Simulation summary

compound; symmetry; system; theory; remark; result; observed
Al3Ga5Sb4As4; Amm2; +3% strain applied along the [100] axis; DFT (r2SCAN); -; "lattice parameter a 4.307 Å; lattice parameter b 16.71 Å; c lattice constant 11.68 Å; theoretical density 4.807 g/cc; ⟨dNN⟩ 2.540 Å; min. Sb–1NN distance 2.617 Å"; -
AlBN2; Pmc21; under an applied pressure of 2 GPa; DFT (r2SCAN); -; "lattice parameter a 2.817 Å; lattice parameter b 4.993 Å; c lattice constant 4.544 Å; theoretical density 3.420 g/cc; ⟨dNN⟩ 1.655 Å; min. Al–1NN distance 1.831 Å"; -
AgSiP; R3m; -; hybrid DFT (HSE06); -; "lattice parameter a 3.482 Å; c lattice constant 17.78 Å; theoretical density 4.453 g/cc; ⟨dNN⟩ 2.324 Å"; -
Bi2CuRuO6; R3; under an applied pressure of 4 GPa; DFT (PBEsol); not the ground state; "lattice parameter a 5.602 Å; theoretical density 9.454 g/cc; ⟨dNN⟩ 2.053 Å; min. Ru–1NN distance 1.961 Å; (V − V0)/V0 -8.876 %"; -
Pt5W; P-62m; under an applied pressure of 6 GPa; DFT (r2SCAN); -; "lattice parameter a 4.783 Å; c lattice constant 4.532 Å; theoretical density 21.44 g/cc; ⟨dNN⟩ 2.738 Å; min. Pt–1NN distance 2.716 Å; distance from Pt to its farthest first-shell neighbor 2.785 Å"; -
AgBSe2; Cc; -; DFT (r2SCAN); -; "lattice parameter a 4.511 Å; lattice parameter b 14.97 Å; c lattice constant 5.925 Å; theoretical density 4.927 g/cc; ⟨dNN⟩ 2.108 Å; angle β between the conventional lattice vectors a and c 111.3 degrees"; -
Ni2CaGe2; I4/mmm; -; DFT (r2SCAN); -; "lattice parameter a 4.048 Å; c lattice constant 9.984 Å; theoretical density 6.146 g/cc; ⟨dNN⟩ 2.503 Å"; -
AgCuIn2Te4; I-42m; -; DFT (r2SCAN); -; "lattice parameter a 6.370 Å; c lattice constant 12.66 Å; theoretical density 5.892 g/cc; ⟨dNN⟩ 2.667 Å; min. Cu–1NN distance 2.578 Å; distance from Cu to its farthest first-shell neighbor 2.578 Å"; -
monoclinic hafnia; -; -2.4% strain applied along the [100] axis; DFT (r2SCAN); -; "lattice parameter a 4.971 Å; lattice parameter b 5.208 Å; c lattice constant 5.264 Å; theoretical density 10.37 g/cc; ⟨dNN⟩ 2.059 Å; min. O–1NN distance 2.026 Å"; "HfO2 (P21/c): a = 5.117, b = 5.175, c = 5.291 Å (on the paper's own axes); unstrained HfO2 (monoclinic, baddeleyite type, P21/c): density = 10.108 g/cm³ (298 K, X-ray density)"
CrTa5; C2/m; +2% strain applied along the [001] axis; DFT (r2SCAN); -; "lattice parameter a 10.25 Å; lattice parameter b 3.177 Å; c lattice constant 6.658 Å; theoretical density 15.48 g/cc; ⟨dNN⟩ 2.728 Å; min. Ta–1NN distance 2.688 Å"; -
ordered Mg0.5Zn0.5Se; R-3m; -; DFT (r2SCAN); -; "lattice parameter a 3.817 Å; c lattice constant 18.67 Å; theoretical density 5.237 g/cc; ⟨dNN⟩ 2.684 Å; min. Zn–1NN distance 2.669 Å; distance from Zn to its farthest first-shell neighbor 2.669 Å"; -
Au2V; Cmcm; -; DFT (PBEsol); -; "lattice parameter a 8.421 Å; lattice parameter b 4.779 Å; c lattice constant 4.779 Å; theoretical density 15.37 g/cc; ⟨dNN⟩ 2.750 Å"; a = 8.482, b = 4.81, c = 4.684 Å (diffraction, on the paper's own axes)
lanthanum dibromide; R3m; (0001) biaxial strain, ε = +2.4%; r²SCAN+D3(BJ); -; "lattice parameter a 4.208 Å; c lattice constant 20.41 Å; theoretical density 4.754 g/cc; ⟨dNN⟩ 3.061 Å; min. Br–1NN distance 3.061 Å; distance from Br to its farthest first-shell neighbor 3.062 Å"; -
chalcopyrite copper aluminum ditelluride; -; (001) biaxial strain, ε = -1.6%; hybrid DFT (HSE06); -; "lattice parameter a 5.973 Å; c lattice constant 12.22 Å; theoretical density 5.267 g/cc; ⟨dNN⟩ 2.598 Å; min. Al–1NN distance 2.624 Å; distance from Al to its farthest first-shell neighbor 2.624 Å"; unstrained CuAlTe2 (chalcopyrite, I-42d): a = 5.96 Å (300 K), density = 5.47 g/cm³ (298 K)
ordered W0.5Mo0.5; Fd-3m; -; DFT (r2SCAN); -; "lattice parameter a 6.321 Å; theoretical density 14.72 g/cc; ⟨dNN⟩ 2.737 Å"; -
ordered Mg0.75Zn0.25O; Cmmm; (001) biaxial strain, ε = +1%; DFT (r2SCAN); -; "lattice parameter a 6.018 Å; lattice parameter b 8.515 Å; c lattice constant 2.969 Å; theoretical density 4.416 g/cc; ⟨dNN⟩ 2.105 Å; min. O–1NN distance 2.091 Å"; -
In5N3As2; R-3m; -; DFT (PBEsol); -; "lattice parameter a 3.463 Å; c lattice constant 47.18 Å; theoretical density 7.788 g/cc; ⟨dNN⟩ 2.488 Å"; -
Ag2CdSiSSe3; Cm; -; hybrid DFT (HSE06); -; "lattice parameter a 8.105 Å; lattice parameter b 8.212 Å; c lattice constant 7.223 Å; theoretical density 5.188 g/cc; ⟨dNN⟩ 2.356 Å; angle β between the conventional lattice vectors a and c 123.7 degrees"; -
3R-tungsten disulfide; R3m; under an applied pressure of 1.5 GPa; r²SCAN+D3(BJ); -; "lattice parameter a 3.160 Å; c lattice constant 18.15 Å; theoretical density 7.872 g/cc; ⟨dNN⟩ 2.400 Å; min. S–1NN distance 2.400 Å; distance from S to its farthest first-shell neighbor 2.401 Å"; WS2 (3R, R3m) at ambient pressure: a = 3.158, c = 18.49 Å, density = 7.73 g/cm³
PbCO2Cl; C2/m; (010) biaxial strain, ε = +2%; DFT (r2SCAN); -; "lattice parameter a 6.049 Å; lattice parameter b 5.857 Å; c lattice constant 9.663 Å; theoretical density 5.589 g/cc; ⟨dNN⟩ 1.840 Å; min. Pb–1NN distance 2.482 Å"; PbCO2Cl (C2/m): a = 5.941, b = 5.871, c = 9.421 Å (powder X-ray diffraction, on the paper's own axes)
InAgCsFrCl6; F-43m; -; DFT (r2SCAN); -; "lattice parameter a 10.55 Å; theoretical density 4.477 g/cc; ⟨dNN⟩ 2.799 Å"; -
Co2LiGe; I4/mmm; -; DFT (r2SCAN); -; "lattice parameter a 3.917 Å; c lattice constant 5.541 Å; theoretical density 7.713 g/cc; ⟨dNN⟩ 2.399 Å; mean bond length at the Co site for 8-fold coordination 2.399 Å"; -
WMo2Nb; P4/mmm; -; DFT (r2SCAN); -; "lattice parameter a 4.509 Å; c lattice constant 3.185 Å; theoretical density 12.02 g/cc; ⟨dNN⟩ 2.760 Å; mean bond length at the W site for 8-fold coordination 2.760 Å; mean bond length at the Mo site for 8-fold coordination 2.760 Å"; -
InAgSTe; I212121; -; DFT (r2SCAN); -; "lattice parameter a 6.080 Å; lattice parameter b 6.331 Å; c lattice constant 12.03 Å; theoretical density 5.483 g/cc; ⟨dNN⟩ 2.600 Å"; -
SrClBr; R-3m; -; DFT (r2SCAN); -; "lattice parameter a 5.067 Å; c lattice constant 25.30 Å; theoretical density 3.595 g/cc; ⟨dNN⟩ 3.027 Å; min. Cl–1NN distance 2.971 Å; distance from Cl to its farthest first-shell neighbor 3.086 Å"; -
MgCa3O4; Cmmm; +0.8% strain applied along the [001] axis; DFT (r2SCAN); -; "lattice parameter a 6.593 Å; lattice parameter b 9.308 Å; c lattice constant 3.328 Å; theoretical density 3.391 g/cc; ⟨dNN⟩ 2.296 Å; min. Ca–1NN distance 2.329 Å"; -
MgZn4S3Te2; R3m; -; DFT (r2SCAN); -; "lattice parameter a 4.042 Å; c lattice constant 50.41 Å; theoretical density 4.450 g/cc; ⟨dNN⟩ 2.428 Å"; -
SrMg2N2; P-3m1; +1% biaxial strain in the (0001) plane; DFT (r2SCAN); -; "lattice parameter a 3.646 Å; c lattice constant 6.315 Å; theoretical density 3.751 g/cc; ⟨dNN⟩ 2.294 Å; min. N–1NN distance 2.179 Å; distance from N to its farthest first-shell neighbor 2.202 Å"; unstrained SrMg2N2 (P-3m1): a = 3.622, c = 6.359 Å
ZrAl3-type InPd3; -; -1% strain applied along the [001] axis; DFT (r2SCAN); -; "lattice parameter a 4.104 Å; c lattice constant 15.15 Å; theoretical density 11.29 g/cc; ⟨dNN⟩ 2.788 Å; min. In–1NN distance 2.790 Å; distance from In to its farthest first-shell neighbor 2.902 Å"; -
ordered Sn0.5Ge3.5C; I-4m2; -; DFT (r2SCAN); -; "lattice parameter a 3.725 Å; c lattice constant 27.57 Å; theoretical density 5.652 g/cc; ⟨dNN⟩ 2.255 Å; min. Sn–1NN distance 2.598 Å; distance from Sn to its farthest first-shell neighbor 2.598 Å"; -
Ga5In3Se5S3; P3m1; (0001) biaxial strain, ε = -0.75%; r²SCAN+D3(BJ); -; "lattice parameter a 3.763 Å; c lattice constant 32.52 Å; theoretical density 4.931 g/cc; ⟨dNN⟩ 2.470 Å; min. Se–1NN distance 2.458 Å; distance from Se to its farthest first-shell neighbor 2.587 Å"; -
ordered AuTe0.5S0.5; Cmc21; -; DFT (PBEsol); doubtful; "lattice parameter a 3.947 Å; lattice parameter b 11.74 Å"; -